{"formula": "Li₂HgI₄", "sg": "#111", "xc": "PBE", "lattice parameter a [Å]": 6.535, "lattice parameter c [Å]": 6.299}
{"formula": "cubic K₃Sb", "xc": "PBEsol", "lattice parameter a [Å]": 8.398, "density ρ [g cm⁻³]": 2.680, "average nearest-neighbour interatomic distance [Å]": 3.637, "shortest interatomic contact [Å]": 3.637, "measured": "a = 8.49 Å, density 2.59 g/cm³ (cubic, X-ray density)"}
{"formula": "BaSr₂Ti₃O₉", "sg": "#164", "xc": "PBE", "lattice parameter a [Å]": 5.609, "lattice parameter c [Å]": 6.864}
{"formula": "CsRbSiBrI₅", "sg": "#44", "xc": "PBEsol", "lattice parameter a [Å]": 7.902, "cell length b [Å]": 7.944, "lattice parameter c [Å]": 11.07, "density ρ [g cm⁻³]": 4.592, "average nearest-neighbour interatomic distance [Å]": 2.894, "shortest interatomic contact [Å]": 2.407}
{"formula": "monoclinic WP₂", "xc": "r2SCAN", "lattice parameter a [Å]": 8.485, "cell length b [Å]": 3.189, "lattice parameter c [Å]": 7.474, "measured": "a = 8.49, b = 3.162, c = 7.456 Å (alpha, monoclinic OsGe2-type, single crystal, single-crystal X-ray diffraction, on the paper's own axes)"}
{"formula": "GaAlAsSb", "sg": "#156", "xc": "PBEsol", "lattice parameter a [Å]": 4.175, "lattice parameter c [Å]": 6.882, "density ρ [g cm⁻³]": 4.688, "average nearest-neighbour interatomic distance [Å]": 2.521, "shortest interatomic contact [Å]": 2.473}
{"formula": "PtNi2CuAl6", "sg": "P3m1", "case": "Cd substituting for Al (next to 6 Ni), 1 in 18", "xc": "r2SCAN", "lattice parameter a [Å]": 4.130, "lattice parameter c [Å]": 9.952, "mean dopant–neighbour distance over the 6 closest atoms [Å]": 2.580, "change in average atomic volume [%]": 1.644}
{"formula": "Mn₃Sn", "sg": "#194", "xc": "PBE", "lattice parameter a [Å]": 5.448, "lattice parameter c [Å]": 4.314, "density ρ [g cm⁻³]": 8.492, "average nearest-neighbour interatomic distance [Å]": 2.529, "shortest interatomic contact [Å]": 2.463, "measured": "a = 5.67, c = 4.53 Å (diffraction)"}
{"formula": "zinc-blende CdS", "xc": "PBEsol", "lattice parameter a [Å]": 5.824, "density ρ [g cm⁻³]": 4.857, "average nearest-neighbour interatomic distance [Å]": 2.522, "average distance from Cd to its 4 nearest neighbors [Å]": 2.522, "measured": "a = 5.833 Å (zincblende), density 4.82 g/cm³ (cubic)"}
{"formula": "GaP", "sg": "#156", "case": "Si replacing P (Si_P), substituted fraction x = 1/18", "xc": "PBE", "lattice parameter a [Å]": 3.887, "lattice parameter c [Å]": 6.405, "mean dopant–neighbour distance over the 4 closest atoms [Å]": 2.387, "change in average atomic volume [%]": 0.436}
{"formula": "KBiS₂", "sg": "#166", "xc": "r2SCAN", "lattice parameter a [Å]": 4.128, "lattice parameter c [Å]": 22.20, "density ρ [g cm⁻³]": 4.749, "average nearest-neighbour interatomic distance [Å]": 2.940, "shortest interatomic contact [Å]": 2.854, "measured": "a = 4.13, c = 22.095 Å (293 K, synchrotron powder diffraction)"}
{"formula": "W₂Mo₂S₃Se₅", "sg": "#156", "case": "In replacing W (In_W) (next to 6 Se), substituted fraction x = 1/6", "xc": "PBE+D3(BJ)", "lattice parameter a [Å]": 3.262, "lattice parameter c [Å]": 25.00, "mean dopant–neighbour distance over the 6 closest atoms [Å]": 2.714, "change in average atomic volume [%]": 2.148}
{"formula": "In16O23N", "sg": "P1", "xc": "r2SCAN", "lattice parameter a [Å]": 7.866, "cell length b [Å]": 7.878, "lattice parameter c [Å]": 8.009}
{"formula": "Nb₅VN₃", "sg": "#8", "xc": "PBE", "lattice parameter a [Å]": 5.236, "cell length b [Å]": 9.119, "lattice parameter c [Å]": 4.928, "density ρ [g cm⁻³]": 7.871, "average nearest-neighbour interatomic distance [Å]": 2.105, "angle β between the conventional lattice vectors a and c [°]": 91.42}
{"formula": "Ta₂O₅", "sg": "#65", "case": "N replacing O (N_O) (site 2 of 3), x_N = 5%", "xc": "PBE", "lattice parameter a [Å]": 3.885, "cell length b [Å]": 13.14, "lattice parameter c [Å]": 3.889, "mean dopant–neighbour distance over the 3 closest atoms [Å]": 2.090, "change in average atomic volume [%]": 0.577}
{"formula": "C15b MgCu₄Sn", "xc": "r2SCAN", "lattice parameter a [Å]": 6.993, "measured": "a = 7.044 Å (cubic, ordered Cu2Mg (C15) type, X-ray diffraction)"}
{"formula": "Nb₅Te₄", "sg": "#87", "xc": "PBEsol", "lattice parameter a [Å]": 10.27, "lattice parameter c [Å]": 3.626, "density ρ [g cm⁻³]": 8.465, "average nearest-neighbour interatomic distance [Å]": 2.776, "shortest interatomic contact [Å]": 2.756, "measured": "a = 10.231, c = 3.719 Å (Ti5Te4 type)"}
{"formula": "Si₂GeSn", "sg": "#156", "case": "Sb replacing Sn (Sb_Sn) (site 2 of 2), substituted fraction x = 1/8", "xc": "PBE", "lattice parameter a [Å]": 4.126, "lattice parameter c [Å]": 13.55, "mean dopant–neighbour distance over the 4 closest atoms [Å]": 2.695, "change in average atomic volume [%]": 0.244}
{"formula": "hexagonal ZnS", "xc": "PBE", "lattice parameter a [Å]": 3.848, "lattice parameter c [Å]": 6.310, "measured": "a = 3.84, c = 6.28 Å (wurtzite)"}
{"formula": "Sn2GeSTe2", "sg": "P3m1", "xc": "PBEsol", "lattice parameter a [Å]": 4.210, "lattice parameter c [Å]": 10.48, "density ρ [g cm⁻³]": 6.169, "average nearest-neighbour interatomic distance [Å]": 2.880, "shortest interatomic contact [Å]": 2.769}
{"formula": "Li₃TlTe₃", "sg": "#221", "case": "Pb replacing Tl (Pb_Tl), substituted fraction x = 1/8", "xc": "PBE", "lattice parameter a [Å]": 6.032, "mean dopant–neighbour distance over the 6 closest atoms [Å]": 3.038, "change in average atomic volume [%]": 0.427}
{"formula": "GaAl₂As₃", "sg": "#8", "xc": "r2SCAN", "lattice parameter a [Å]": 13.31, "cell length b [Å]": 4.011, "lattice parameter c [Å]": 11.34}
{"formula": "Ti4CN3", "sg": "P4/mmm", "xc": "PBE", "lattice parameter a [Å]": 3.018, "lattice parameter c [Å]": 8.549}
{"formula": "SnGe₂N₄", "sg": "#11", "xc": "r2SCAN", "lattice parameter a [Å]": 8.267, "cell length b [Å]": 3.187, "lattice parameter c [Å]": 8.340}